With r2SCAN+rVV10, we obtain for cadmium diarsenide (CdAs2) (space group I4122, no. 98) a bulk modulus of 48 GPa.
With a Pourbaix diagram (r2SCAN+rVV10, with tabulated energies of ions and oxides), we obtain for CuMg2InSe4 (space group I-42m) (pH: 7) a driving force to decompose in water at pH 7 and 1.23 V of 3.08 eV per atom, a share of its atoms other than O and H that dissolve or leave as gas at pH 7 and 1.23 V of 75 % and a volume of the solids with oxygen that it turns into at pH 7 and 1.23 V, over its own of 0.4.